crystal & space group & system & theory & remark & calculated lowest direct bandgap [eV] & expt. \\
\hline
zinc-blende boron nitride (1 1 0) surface & - & 7.6-Å-thick slab & DFT-PBEsol & - & 2.982 & BN (hexagonal layered, P63/mmc): smallest direct gap = 6.36 eV (film, 300 K, photocurrent excitation spectroscopy) \\
Ruddlesden-Popper Ba$_{2}$ZrO$_{4}$ (0 0 1) surface & - & 20.2-Å-thick slab & HSE06@PBE & - & 4.343 & - \\
trigonal GeSSe & #156 & ultrathin sheet, layer count 4 & HSEsol & doubtful: the step to a band edge, which was taken from another method's bands, may not hold here & 0.809 & - \\
orthorhombic PAsO$_{4}$ & #62 & - & DFT (LDA) & - & 4.896 & - \\
orthorhombic ordered Cd$_{0.8}$Zn$_{0.2}$S$_{0.6}$Se$_{0.4}$ (1 0 0) surface & #44 & 8.2-Å-thick slab & optB86b-vdW & - & 1.640 & - \\
tetragonal Sr$_{2}$TiSnO$_{6}$ (1 0 0) surface & #87 & 11.3-Å-thick slab & DFT-PBE & - & 2.684 & - \\
monoclinic ordered Ge$_{0.8}$Si$_{0.2}$ (1 0 0) surface & #12 & 5.8 Å layer with hydrogen surface passivation & HSE06@PBE & - & 2.460 & Ge0.8Si0.2 (hexagonal (lonsdaleite, 2H) random alloy, P63/mmc): band gap = 0.57 eV (nanostructure, 4 K, photoluminescence) \\
CdI2-type hafnium disulfide & - & ultrathin sheet, 1-layer-thick film & DFT (LDA) & - & 1.857 & - \\
rock-salt MgSe & Fm-3m & (001) surface, 13.6 Å film & HSE06@PBE & - & 3.083 & bulk MgSe (zinc blende, F-43m): band gap = 4.05 eV (300 K) \\
tetragonal ordered In$_{0.2}$Ga$_{0.4}$Al$_{0.4}$As (1 0 0) surface & #119 & 4.1-Å-thick slab & revPBE+D3(BJ) & - & 1.452 & - \\
β-germanium nitride (0001) surface & #176 & 4.7-Å-thick slab & HSE06@PBE & - & 1.383 & - \\
rhombohedral ZnTiSb$_{2}$ & #160 & ultrathin sheet, layer count 2 & PBE+D3(BJ) & doubtful: the gap is so narrow that the bands may be crossed or inverted & 0.644 & - \\